Calculated properties

Within r2SCAN, Ni1 O2 Zn1 in R3m (FM configuration) is found to have a calculated band gap of 0.0 eV.

Within HSE06, Ge1 Ir2 P1 Y1 in I4mm is found to have a calculated band gap of 0.0 eV.

In2CoAu3Sn3 in P3m1 (on the lattice of In2AgAu3Sn3) was studied in PBEsol+DMFT, where its calculated band gap equals 0.0 eV.

Sr3MoO6 in C2/m (-0.75% uniaxial strain along [010]) was studied in mBEEF, where its calculated band gap equals 2.7 eV.

Ag3 Cu1 Mo2 Te8 in F222 (+2% equibiaxial strain in (010), other strain components zero) was studied in GW (G₀W₀@r2SCAN), where its calculated band gap equals 0.9 eV.

Al2 Co2 Cu3 in I4mm was studied in HSE06, where its calculated band gap equals 0.0 eV.

Within BLYP+D3, In3AlSb4 in Cm is found to have a calculated band gap of 0.0 eV.

Within PBEsol, Al4 Cu1 Ge2 Sc1 in R-3m ([0001]–[11-20] shear strain: +2.4%) is found to have a calculated band gap of 0.0 eV.

Within CAM-B3LYP, S4 Se2 Sn2 Zr1 in Cm (ε = +2.4% along [010], all other strain components zero) is found to have a calculated band gap of 4.0 eV.

Within HSEsol, Mo2 Ru1 Ta1 W2 in I4/mmm (at the lattice parameters of TaTiW<sub>2</sub>Mo<sub>2</sub>) is found to have a calculated band gap of 0.0 eV.

Within HSE06, Hg2MgZnSe4 in Fmm2 is found to have a calculated band gap of 1.2 eV.

Sc6 Se1 Te1 in Amm2 was studied in HSE06, where its calculated band gap equals 0.0 eV.

Within HSE06, Ge2 Sn1 Te4 in C2/m is found to have a calculated band gap of 0.0 eV.

Within r2SCAN, Cu2 Li1 S3 Se1 Ta1 in Ima2 is found to have a calculated band gap of 1.9 eV.

silver aluminum diselenide (AgAlSe<sub>2</sub>) in P-4m2 (+1.5% biaxial strain parallel to (001)) was studied in HSEsol, where its calculated band gap equals 1.6 eV. Measurements on unstrained AgAlSe2 (chalcopyrite, I-42d) find a band gap of 2.55 eV.

Fe1 Mn1 O7 Sr3 in Cmmm was studied in HSE06, where its calculated band gap equals 0.0 eV.

Ir10 Ta1 Ti1 in Pmmm was studied in HSE06, where its calculated band gap equals 0.0 eV.

Within HSE06+D3, CH<sub>6</sub>BF<sub>4</sub>N<sub>3</sub> in R3m is found to have a calculated band gap of 7.4 eV. When it is measured, the optical gap is 6.42 eV (UV transmission cut-off edge).

Within r2SCAN, a two-dimensional (2D) nanosheet of aluminium monoselenide (AlSe) (in-plane ε<sub>xx</sub> = ε<sub>yy</sub> = +1%) is found to have a calculated band gap of 2.2 eV.

Ag3 S4 Tl1 Zr1 in P-43m was studied in LDA, where its calculated band gap equals 1.6 eV.

Pd5AuBi4 in Immm (+2.25% shear strain between [010] and [001]) was studied in r2SCAN, where its calculated band gap equals 0.0 eV.

Within HSE06, Ca1 Nb2 S6 in C2/m is found to have a calculated band gap of 1.7 eV.

Within PBEsol, RuCo2PtRh2Al6 in Pmm2 is found to have a calculated band gap of 0.0 eV.

Within PBEsol+DMFT, Co2 Nb1 Ta3 W2 in Pmm2 is found to have a calculated band gap of 0.0 eV.